Calculated properties

tetragonal PtS (P4_2/m, #84) / r2SCAN / K_0 159 GPa
Zn18IrW17N36 (P1) / r2SCAN (remark: the magnetic order is undecided) / magnetic moment per atom 0.01 μB/atom
tetragonal Sr8Bi5Br (I-4, #82) / r²SCAN+rVV10 / theoretical smallest valence-to-conduction band separation at the same k-point 0.89 eV
orthorhombic Mg2InSbN4 (Pmn2_1, #31), nickel at the magnesium position (NiMg) / the study of a defect in HSE06 (with r²SCAN's lattice and size correction) / donor level below the CBM (HSE06) 1.32 eV / HSE06 ionization energy of the deepest defect level, measured from the nearer band edge 0.95 eV
AgCu2SbS4 (I-42m) / HSE06 / theoretical band-gap energy 0.97 eV
orthorhombic La3Al2Sn2 (Immm, #71) / r2SCAN / K_0 60 GPa
rhombohedral HgSnF6 (R-3, #148) / r²SCAN+rVV10 / heat of formation -2.33 eV atom⁻¹
orthorhombic TlCaCl3 (Cmcm, #63) / r²SCAN+rVV10 / atomic volume 27.6 Å3/atom
orthorhombic Sc2Zn3Ga3 (Pmmm, #47) / MS2 / magnetic moment per atom 0.00 μB/atom
tetragonal LuBi2O4I (P4/mmm, #123), (001) facet / r2SCAN / surface formation energy 0.25 J/m2
tetragonal Cr2Rh3 (I4/mmm, #139) / r²SCAN+rVV10 / heat of formation -0.12 eV atom⁻¹
tetragonal LiLaCuGe2 (I-4m2, #119) / r2SCAN / magnetic moment per atom 0.00 μB/atom
triclinic Hg7PtIn32Se24 (P1, #1) / r²SCAN+rVV10 / mass per unit volume 6.59 g/cm³ / E_compound − E_competing phases 103 meV per atom / cohesive energy E_c 2.93 eV atom⁻¹ / density of states at the Fermi level 0.09 per eV per atom
cubic V3Te (Pm-3n, #223) / r2SCAN / mass per unit volume 8.00 g/cm³ / E_compound − E_competing phases 130 meV per atom / cohesive energy E_c 4.26 eV atom⁻¹ / density of states at the Fermi level 0.61 per eV per atom
layered alpha-LiAlO2 / HSE06+D3 / atomic volume 7.7 Å3/atom [experiment: LiAlO2 (P41212): volume 10.43 Å³/atom (345 K, diffraction)]
monoclinic Ti3MoB4 (Pm, #6) / r2SCAN / theoretical band-gap energy 0.00 eV
orthorhombic AgInS2 (Pna2_1, #33), calcium at the indium position (CaIn) / r²SCAN, against HSE06's band edges / donor depth below E_c 1.33 eV / acceptor level above the VBM 0.28 eV / depth of the deepest CTL from the closest band edge 0.28 eV
Lu3Pd2Ga9 (Immm), (123) surface / PBEsol / surface formation energy 1.18 J/m2
cubic HgF2 / r2SCAN / K_0 105 GPa [experiment: bulk modulus 94.4 GPa (powder, high-pressure X-ray diffraction)]
orthorhombic YNi2Si (Pnma, #62) / PBEsol / magnetic moment per atom 0.00 μB/atom
orthorhombic CoC2N4H2 (Pnnm, #58) / r²SCAN+rVV10 / mass per unit volume 2.61 g/cm³ / E_compound − E_competing phases 169 meV per atom / cohesive energy E_c 4.88 eV atom⁻¹
Ag4ZrSe4 (I-42m) / r²SCAN+rVV10 / modulus of rigidity (G) 11 GPa / Young's modulus 31 GPa
orthorhombic Ti3NbIn2 (Cmmm, #65) / r2SCAN / magnetic moment per atom 0.00 μB/atom
Nb2Co3Ge (P63/mmc), (11-22) surface, no spin / PBEsol / surface formation energy 2.65 J/m2
rhombohedral Sc3InS6 (R3, #146) / HSE06 with spin-orbit coupling where it matters, averaged at 300 K, over all directions / average hole effective mass (HSE06) 0.82 m₀
monoclinic MnCo3B4 (Pm, #6), (001) facet, slab: large / RPBE / RPBE adsorption energy of H -0.35 eV / RPBE adsorption energy of Cl -1.32 eV / RPBE adsorption energy difference E_ads(H) − E_ads(Cl) 0.97 eV
orthorhombic VO (Pmmn, #59) / r²SCAN+U / saturation magnetic polarisation J_s 0.00 T / energetic preference for ferromagnetism over the lowest-lying alternative ordering -329 meV per magnetic atom
orthorhombic GeSe (Cmcm, #63) / r²SCAN+D4 / sliding barrier ΔE_slide 5.41 meV/Å²
cubic ordered Ge0.125Si0.875 (P-43m, #215), (100) facet / RPBE / RPBE adsorption energy of H -0.88 eV
hexagonal Zr2Co17 (P6_3/mmc, #194), (10-10) facet / r2SCAN / surface formation energy 2.32 J/m2
monoclinic Ba2NbO(PO4)2F (P2_1, #4), (100) facet / r2SCAN / surface formation energy 0.41 J/m2
hexagonal CaPtCu4 (P-6m2, #187) / r2SCAN / magnetic moment per atom 0.00 μB/atom